DFT results

When unstrained NbN (P63/mmc) is measured, the volume is 10.55 Å³/atom (diffraction). Within DFT (r2SCAN), anti-NiAs-type niobium(III) nitride ((0001)-plane biaxial strain: +2%) is found to have an average volume per atom of 11 Å³/atom.
Li2CN2 (space group I4/mmm) (at 9 GPa) was studied in PW91, where its hole effective mass (harmonic mean over directions) equals 1.026 m_e.
Within DFT-PBEsol, C15 Ni2La is found to have a B_0 of 117 GPa.
Within DFT-PBEsol, orthorhombic TaHfB4 (space group #47) is found to have a B_0 of 293 GPa.
cubic Al3TiRu4 (space group #229) was studied in DFT-PBEsol, where its electronic density of states near the Fermi level (within about 0.4 eV) equals 0.628 states/eV per atom, its G_H equals 108.0 GPa, its Hill-averaged Young's modulus equals 279.1 GPa, its Γ-point frequency of the computational cell's topmost phonon branch equals 353.8 cm^-1, its energy relative to the composition-weighted average of RuAl and RuTi in their Pm-3m forms equals -33.93 meV atom⁻¹ and its ν_H equals 0.293.
In the lab, Na (Im-3m) shows a volume of 39.49 Å³/atom (293 K, diffraction). Within PET-MAD-S 1.6 (machine-learned potential), body-centered cubic elemental sodium is found to have an average volume per atom of 38 Å³/atom.
trigonal ordered Sc0.5Ga0.5N (space group #156) was studied in hybrid DFT (HSE06), where its calculated bandgap energy equals 3.5 eV.
As measured, unstrained MoP (P-6m2) has a volume of 14.35 Å³/atom (diffraction). WC-type molybdenum monophosphide (uniaxial [1-100] strain of +0.75%) was studied in PET-OMAD-S (machine-learned potential), where its average volume per atom equals 14 Å³/atom.
Within HSE06@PBE, hexagonal ZnPbS2 (space group #186) is found to have a calculated direct gap E_g,dir of 1.626 eV.
Experiment gives CaC2 (P-1) at ambient pressure a volume of 16.32 Å³/atom (diffraction). calcium dicarbide-I (external pressure of 10 GPa) was studied in PET-OMAD-S+D3(BJ) (machine-learned potential), where its average volume per atom equals 13 Å³/atom.
When unstrained ZnSe (F-43m) is measured, the thermal conductivity is 17.31 W/(m K) (295 K, photopyroelectric diffusivity and effusivity) and the thermal conductivity is 18 W/(m K) (polycrystal, CVD). When unstrained ZnSe (cubic, F-43m) is measured, the thermal conductivity is 18 W/(m K) (single crystal). zinc-blende ZnSe (space group #216) ((111)-plane biaxial strain: -1%) was studied in DFT-PBEsol, where its lowest q = 0 optical phonon frequency ν_opt (minus sign if imaginary) equals 214.9 cm^-1, its isotropic average of the lattice thermal conductivity tensor at 300 K equals 21.09 W/(m·K), its lattice thermal conductivity κ_⊥ (normal to c) at 300 K equals 20.93 W/(m·K), its c-axis component of the lattice thermal conductivity tensor at 300 K equals 21.41 W/(m·K) and its average κ_L at 300 K (isotopically pure) equals 22.25 W/(m·K).
tetragonal Al2RhTa (space group #123) was studied in RPBE, where its average volume per atom equals 16 Å³/atom.
cubic ordered Al0.75In0.25P (space group #215) was studied in PET-OMAD-S (machine-learned potential), where its isotropic average of the lattice thermal conductivity tensor at 300 K equals 26.14 W/(m·K) and its average κ_L at 300 K (isotopically pure) equals 26.20 W/(m·K).
Measurements on unstrained ZnTe (sphalerite, F-43m) find an electron mobility of 340 cm²/(V s) (298 K). Measurements on unstrained ZnTe (zinc blende, F-43m) find a hole mobility of 100 cm²/(V s) (approximate). sphalerite zinc telluride ((001)-plane biaxial strain: +3%) was studied in PBEsol on HSE06 bands + SOC, where its directionally averaged electron mobility at 300 K equals 1357 cm²/Vs, its mean μ_e in the strained plane at 300 K equals 1349 cm²/Vs, its μ_n (300 K, normal to strain plane) equals 1371 cm²/Vs, its Tr(μ_h)/3 at T = 300 K equals 258.9 cm²/Vs, its mean in-plane hole mobility at 300 K (plane of strain) equals 210.3 cm²/Vs and its out-of-plane hole mobility at 300 K (normal to the strain plane) equals 356.0 cm²/Vs.
trigonal Sn3Se2Te (space group #164) was studied in DFT-PBEsol, where its average volume per atom equals 28 Å³/atom.
Within PET-MAD-S 1.6 (machine-learned potential), cubic Nb2TaTi (space group #225) is found to have a G_H of 19.51 GPa, a Hill-averaged Young's modulus of 55.63 GPa, an elastic modulus C11 of 145.4 GPa, an elastic modulus C12 of 115.0 GPa, an elastic modulus C44 of 23.03 GPa and a ν_H of 0.426.
rhombohedral NbVCB (space group #160) was studied in PW91 (remark: doubtful: it includes the strain energy of another functional's geometry), where its ΔE_f equals -0.5 eV atom⁻¹.
Within DFT-PBEsol, Ge5Si (space group P3m1) is found to have an a-axis length of 3.991 angstrom, a length of lattice vector c of 9.761 angstrom, a crystal density of 4.826 g cm⁻³, a ⟨d_NN⟩ of 2.431 angstrom, a shortest center-to-vertex distance in the Ge coordination polyhedron of 2.405 angstrom and a distance from germanium to the furthest atom in its first coordination sphere of 2.465 angstrom.
half-Heusler SnAuSc (space group #216) was studied in DFT-PBEsol (remark: without LO-TO splitting), where its ω_max(Γ) equals 208 cm^-1.
TiWMoNi (space group F-43m) was studied in DFT-PBEsol, where its lowest q = 0 optical phonon frequency ν_opt (minus sign if imaginary) equals 145.7 cm^-1, its electron-phonon mass enhancement parameter λ equals 0.964 and its electronic mean free path at T = 300 K equals 1.534 nm.
As measured, unstrained SiC (F-43m) has a volume of 10.35 Å³/atom (diffraction). zinc-blende carborundum ((001)-plane biaxial strain: -1.2%) was studied in DFT (LDA), where its average volume per atom equals 10 Å³/atom.
trigonal zinc silicon nitride (space group #156) ((10-10)-plane biaxial strain: -1%) was studied in PET-OMAD-S (machine-learned potential), where its energy relative to the unstrained structure equals 2.434 meV atom⁻¹ and its mean in-plane stress (negative in compression) equals -3.852 GPa.
Within DFT-PBEsol, tetragonal diplatinum silicide ((001)-plane biaxial strain: +0.5%) is found to have an electronic density of states near the Fermi level (within about 0.2 eV) of 0.262 states/eV per atom, a Fermi velocity averaged over the Fermi surface of 10.02 10⁵ m/s, an intraband plasma frequency ω_p (isotropic average) of 7.201 eV, an intraband plasma frequency ω_p (E ∥ ab) of 6.038 eV, an ω_p ∥ c of 9.091 eV and an orientationally averaged ρλ figure of merit of 10.68 10⁻¹⁶ Ω m².
Within DFT (LDA), rhombohedral Mg2HfB6 (space group #166) (remark: doubtful: it includes the strain energy of another functional's geometry) is found to have an energy relative to the composition-weighted average of MgB2 and HfB2 in their P6/mmm forms of 72.07 meV atom⁻¹.